Simulation summary

With SevenNet-l3i5 (machine-learned potential), we obtain for neutral V_F in rutile MgF2 (24-atom cell, F-rich) an energy of formation of 7.45 eV.
With MACE-MPA-0 (machine-learned potential), we obtain for Ta substituting for W in tetragonal WSi2 in I4/mmm (1 in 9) a substitution energy E_sub of -0.15 eV.
Calculations on a neutral Te vacancy (site 6 of 7) in W4SeTe7 in P3m1 (36-atom cell, from the pure elements) with SevenNet-l3i5 (machine-learned potential) (remark: doubtful: it includes the strain energy of another functional's geometry) yield an energy of formation of 2.32 eV.
With DFT (r2SCAN), we obtain for a (11-20) slab of TiAs in #194 (3.6 Å film) a work function φ of 4.90 eV.
With r2SCAN+D3(BJ), we obtain for ordered Hf0.75Ti0.25S2 in #10 a unit cell dimension a of 6.183 Å, a unit-cell parameter b of 3.574 Å and a cell length c of 11.63 Å.
Calculations on LiBi in P4/mmm with DFT (r2SCAN) yield an electronic density of states near the Fermi level (within about 0.2 eV) of 0.310 states/eV per atom and a ⟨vF⟩ of 13.92 10⁵ m/s.
Calculations on alpha-cristobalite GeO2 in P41212 with rSCAN yield a theoretical E_gap of 3.77 eV. Experiment gives GeO2 (rutile, P42/mnm) a band gap of 4.6 eV (single crystal, spectroscopic ellipsometry).
Calculations on a neutral C vacancy (next to 1 Hf, 2 Mo and 3 Ti) in Ti2HfMoC4 in P2/m (32-atom cell) with DFT (r2SCAN) yield an electronic density of states near the Fermi level (within about 0.4 eV) of 0.293 states/eV per atom.
With DFT-PBE, we obtain for neutral Vac_H in a sheet of ZrV2O6H2 (33-atom cell) a height difference Δz between the highest and lowest atoms of 6.576 Å, a mean outward NN displacement Δr around the defect of 0.098 Å and a greatest distance moved by any host atom of 0.098 Å.
With SevenNet-l3i5+D3(BJ) (machine-learned potential), we obtain for a (110) slab of anatase TiO2 in #141 (5.3 Å film) a surface energy per unit area of 1.25 J/m^2. In the lab, TiO2 (anatase, I41/amd) shows a mean surface energy of 0.74 J/m² (anhydrous surface).
Calculations on Cu2HfP2 in P-3m1 with DFT-PBEsol yield an electronic density of states near the Fermi level (within about 0.4 eV) of 0.150 states/eV per atom.
With DFT (LDA), we obtain for Al_Si (site 5 of 6) in ordered Ge0.4Si0.6 in #160 (1 in 24) (remark: doubtful) a M_tot per cell of 0.001 μ_B and a largest atomic spin magnetic moment of 0.000 μ_B.
Calculations on a neutral Mg interstitial in MgZnSSe in P3m1 (36-atom cell, from the pure elements) with DFT-PBE yield an energy of formation of 1.10 eV.
Calculations on AlSb in #216 with PET-OMat-S (machine-learned potential) yield a highest zone-center phonon frequency of the computed cell of 329.1 cm^-1.
Calculations on a (110) slab of B2 RuSi (10.2 Å film) with optB88-vdW (remark: doubtful: it includes the strain energy of another functional's geometry) yield a surface energy per unit area of 1.59 J/m^2.
With DFT-PBE, we obtain for the (11-20) surface of wurtzite InP in P63mc (8.4 Å film) an E_vac − E_CBM of 3.98 eV. Measurements on InP (zincblende, F-43m) find an electron affinity of 4.38 eV.
Calculations on BiSbI6 in #149 with PBE+D3(BJ) yield an electron effective mass m* of 0.38 m0.
Calculations on the (100) surface of orthorhombic OsB2 in Pmmn (5.8 Å film) with PET-OMAD-S (machine-learned potential) yield a surface energy per unit area of 2.68 J/m^2.
With DFT-PBE, we obtain for Ni_Al in ordered AlAs0.75P0.25 in #215 (1 in 16) (remark: doubtful: the moment doesn't fit the electron count, so bands are partly filled on this k-mesh) a theoretical largest energy gap near the Fermi level of 0.648 eV and a theoretical occupied-unoccupied gap of 0.000 eV.
With DFT-PBE, we obtain for Pb_Al in GaAlO3 in #2 (1 in 6) (remark: doubtful: it includes the strain energy of another functional's geometry) a substitution energy E_sub of 7.06 eV.
Calculations on a (10-11) slab of rhombohedral CdTiO3 (13.0 Å film) with revPBE yield an E_vac − E_CBM of 2.87 eV.
With DFT-PBEsol, we obtain for neutral V_Se in KFeSe2 in #15 (32-atom cell) a M_tot per cell of 0.000 μ_B and a largest atomic spin magnetic moment of 2.747 μ_B.
With r2SCAN+D3(BJ), we obtain for ordered Al0.75In0.25 in #139 an electronic density of states near the Fermi level (within about 0.4 eV) of 0.385 states/eV per atom.
With GFN1-xTB (tight binding), we obtain for B2NAs in #156 a mean atomic volume of 9.8 A^3/atom.
With hybrid DFT (HSE06), we obtain for a sheet of In4Te2SeS in Cm (1 layer) a theoretical Eg^dir of 1.729 eV.
With DFT-PBEsol, we obtain for a (10-10) slab of WN in #186 (5.0 Å film) an average nearest-neighbour interatomic distance of 1.907 Å, a z_max − z_min of the slab's atomic positions of 3.451 Å and a smallest interatomic separation of 1.907 Å.
Calculations on a (100) slab of In3PAs2 in #119 (4.3 Å film) with rev-vdW-DF2 yield an E_vac − E_VBM of 5.11 eV.
With PET-MAD-S 1.6+D3(BJ) (machine-learned potential), we obtain for the (110) surface of zinc-blende HgSe in F-43m (6.5 Å film) a surface energy per unit area of 0.35 J/m^2.
Calculations on the (110) surface of tetragonal zircon BiVO4 in I41/amd (5.2 Å film) with PBE+U yield a surface energy per unit area of 0.44 J/m^2.
Calculations on a sheet of ordered In0.5Ga0.5O in #160 (2 layers) with PBE+D3(BJ) yield an average nearest-neighbour interatomic distance of 2.045 Å, a height difference Δz between the highest and lowest atoms of 10.82 Å and a mean interlayer distance of 6.594 Å.
With DFT-PBEsol, we obtain for Sn_Ga in In2GaSb3 in #8 (1 in 5) (remark: doubtful) a substitution energy E_sub of 0.42 eV.
Calculations on a sheet of ZrSnS4 in #10 (3 layers) with r2SCAN+D3(BJ) yield an E_vac − E_VBM of 6.90 eV.